UO (Fm-3m): theory against experiment

### Lattice constant a
| source | value | notes |
|---|---|---|
| vdW-DF3-opt2 | 4.831 Å | calculated |
| HSE06+D3 | 4.822 Å | calculated |
| rev-vdW-DF2 | 4.836 Å | calculated |
| B3LYP | 5.028 Å | calculated |
| PBE0 | 4.889 Å | calculated |
| HSEsol | 4.839 Å | calculated |
| optB86b-vdW | 4.834 Å | calculated |
| PBE | 4.857 Å | calculated |
| revTPSS | 4.814 Å | calculated |
| PBE+D3 | 4.824 Å | calculated |
| PBEsol | 4.79 Å | calculated |
| vdW-DF-cx | 4.811 Å | calculated |
| LDA | 4.764 Å | calculated |
| HSE06 | 4.884 Å | calculated |
| lab | 4.93 Å | NaCl type, 298 K |
| lab | 4.92 Å | diffraction |

### Volume
| source | value | notes |
|---|---|---|
| PBE0 | 14.6 Å³/atom | calculated |
| PBEsol | 13.74 Å³/atom | calculated |
| SCAN | 14.03 Å³/atom | calculated |
| revPBE | 14.64 Å³/atom | calculated |
| r2SCAN | 14.44 Å³/atom | calculated |
| HSE06 | 14.56 Å³/atom | calculated |
| LDA | 13.51 Å³/atom | calculated |
| vdW-DF2 | 15.95 Å³/atom | calculated |
| vdW-DF3-opt2 | 14.09 Å³/atom | calculated |
| MS2 | 13.9 Å³/atom | calculated |
| r²SCAN+D4 | 14.37 Å³/atom | calculated |
| PBE | 14.32 Å³/atom | calculated |
| HSE06+D3 | 14.02 Å³/atom | calculated |
| optB88-vdW | 14.48 Å³/atom | calculated |
| lab | 14.89 Å³/atom | diffraction |